## C₇H₈O₂Te (P1̄), uniaxially strained by +0.75% along [010]
r2SCAN+rVV10 results
volume per atom: 10.5 Å3/atom

## BaCa5O6 (C2/m)
SevenNet-l3i5 (machine-learned potential) results
volume per atom: 15.5 Å3/atom

## Cu₄Cd₂Ge₂SeSTe₆ (Cm), (001) in-plane biaxial strain of -1.5%
PET-MAD-S 1.6+D3(BJ) (machine-learned potential) results
volume per atom: 25.8 Å3/atom

## Ca3CoC4 (C2/m)
SevenNet-0 (machine-learned potential) results
remark: doubtful: it relaxed to a cell whose proportions differ from the given one's by over 8%
volume per atom: 15.8 Å3/atom

## Cd6S4SeTe (Cm)
PET-OMat-S (machine-learned potential) results
volume per atom: 28.3 Å3/atom

## In₃TiSn₂N₂ (P3m1)
PBEsol results
volume per atom: 19.1 Å3/atom

## HfZrTa₄Mo₂C₆ (Pm), (010) in-plane biaxial strain of -0.75%
MACE-MPA-0 (machine-learned potential) results
volume per atom: 12.4 Å3/atom

## lead zinc tungstate (Pb₂ZnWO₆) (I4/m), under 12 GPa pressure
SevenNet-0 (machine-learned potential) results
volume per atom: 12.4 Å3/atom

## Zr₃AlC (Pm3̄m), (001) in-plane biaxial strain of +0.5%
r2SCAN results
volume per atom: 18.6 Å3/atom

## Pb₂Cd₃SnSe₆ (P3m1)
PBEsol results
volume per atom: 24.9 Å3/atom

## anatase-type zirconium oxide (I4₁/amd)
r2SCAN results
volume per atom: 14.4 Å3/atom
measured: ZrO2 (P21/c): volume = 11.74 Å³/atom (diffraction)

## TiSHCl (R3m), (0001) in-plane biaxial strain of +1.6%
CHGNet 0.3.0+D3(BJ) (machine-learned potential) results
volume per atom: 15.0 Å3/atom

## C₁₄H₁₀Cl₄FeO₂S₇ (P1̄)
r2SCAN+rVV10 results
volume per atom: 14.0 Å3/atom
measured: volume = 14.71 Å³/atom (296 K, diffraction)

## InSnO₃ (P3̄1m), (0001) in-plane biaxial strain of -2.4%
r2SCAN+rVV10 results
volume per atom: 16.6 Å3/atom

## NaLiCuF₆ (P312)
SevenNet-0 (machine-learned potential) results
volume per atom: 12.3 Å3/atom

## NaLiHgTe₂ (I4̄m2)
LDA results
volume per atom: 26.9 Å3/atom

## La₃Ni₂S₆ (I4/mmm), (001) in-plane biaxial strain of +2.4%
r2SCAN results
volume per atom: 22.7 Å3/atom

## MAX-phase Ti₂GaN
HSE06 results
volume per atom: 12.8 Å3/atom

## Cu₂ZnSnS₂Se₂ (P1), ordered, space group P1, 67% unlike pairs
PET-OMat-S (machine-learned potential) results
volume per atom: 22.0 Å3/atom

## Hf₃RuRh₂ (P4/mmm), under 8 GPa pressure
PBEsol results
volume per atom: 16.1 Å3/atom

## Cd3Pb5O8 (Cm)
r2SCAN results
volume per atom: 17.8 Å3/atom

## VPt₃ (P6₃/mmc)
SevenNet-0 (machine-learned potential) results
volume per atom: 15.0 Å3/atom
measured: VPt3 (Pm-3m): volume = 14.59 Å³/atom (diffraction)

## InGaAl4Bi2Sb4 (Cm)
PBEsol results
volume per atom: 30.9 Å3/atom

## molybdenum mononitride (MoN) (Pnma)
rSCAN results
volume per atom: 10.0 Å3/atom
measured: MoN (P63mc): volume = 10.01 Å³/atom (diffraction)